Calculated properties

compound, space group, case, functional, remark, result, measured
(110) MoGeSi surface, "I4mm, tetragonal", 6.9 Å thick, PBEsol, -, density of electronic states g(E) within roughly 0.2 eV on either side of the Fermi level 0.708 states/eV per atom, -
In4Ga2Al2Sb3As5, "Amm2, orthorhombic", -, PBEsol, -, ρ 5.226 g/cm³; mean nearest-neighbour (NN) spacing 2.560 Å; cell length a 8.511 Å; b-axis lattice constant 8.580 Å; unit-cell edge length c 12.12 Å; average distance from Sb to its 4 nearest neighbors 2.703 Å, -
(110) YInN2 surface, "P4/mmm, tetragonal", 9.5 Å thick, LDA, doubtful: it includes the strain energy of another functional's geometry, surface energy 1.08 J/m2, -
delafossite AgInO2, R-3m, "Mg substituting for In, 14.3% Mg", PBEsol, "doubtful: the moment doesn't fit the electron count, so bands are partly filled on this k-mesh", net spin magnetisation per cell 0.871 μB; maximum site-projected spin moment 0.074 μB, -
Ge2AsP, -, "silicon dopant on an arsenic site (site 3 of 3) in a sheet, 16.7% Si-doped", r²SCAN, doubtful, VBM depth below vacuum 5.68 eV, -
rock-salt InN, Fm-3m, "(001) surface, 13.9 Å film", r²SCAN, -, VBM depth below vacuum 4.31 eV, -
(100) Zn2CdS3 surface, "Cmc21, orthorhombic", 11.9 Å thick, r²SCAN, -, mean nearest-neighbour (NN) spacing 2.324 Å; slab thickness between the outermost nuclei 10.30 Å; minimum nearest-neighbour distance 2.241 Å, -
epsilon-GaSe, -, "isolated sheet, 2L", PBE+D3(BJ), -, VBM depth below vacuum 5.44 eV, GaSe (P-6m2): ionisation energy 5.4 eV (ultraviolet photoemission in ultrahigh vacuum)
BiSbSe3, "R3m, rhombohedral", "isolated sheet, 2L", r2SCAN+D3(BJ), -, mean nearest-neighbour (NN) spacing 2.855 Å; thickness excluding van der Waals radii 16.65 Å; average layer spacing d_avg 9.729 Å, -
SrHBr, P4/nmm, "neutral H vacancy, 24-atom cell", r²SCAN, -, average outward displacement of the defect's nearest neighbors 0.033 Å; maximum host-atom displacement Δr_max 0.034 Å, -
(010) Al2InGaTe3Se surface, "Immm, orthorhombic", 14.6 Å thick, r²SCAN, -, theoretical E_gap 0.00 eV, -
NaIO2F2, "Cmcm, orthorhombic", "lead dopant on a sodium site, 1-in-4 replacement", PBEsol, -, substitutional energy 2.94 eV, -
(100) Ga5As2Sb3 surface, "Imm2, orthorhombic", 4.2 Å thick, PBEsol, -, E_vac − E_CBM 3.89 eV, -
Al2PAs, "R3m, rhombohedral", "neutral phosphorus antisite on the arsenic site, 52-atom supercell, referenced to the pure elements", r2SCAN+D3(BJ), doubtful: it includes the strain energy of another functional's geometry, ΔE_f -0.20 eV, -
(010) HfZrTiN3 surface, "Imm2, orthorhombic", 9.0 Å thick, MACE-MPA-0 (machine-learned potential), -, surface energy 1.33 J/m2, -
Ti2Cl3Br3, -, isolated sheet, r2SCAN+rVV10, -, maximum site-projected spin moment 0.823 μB, -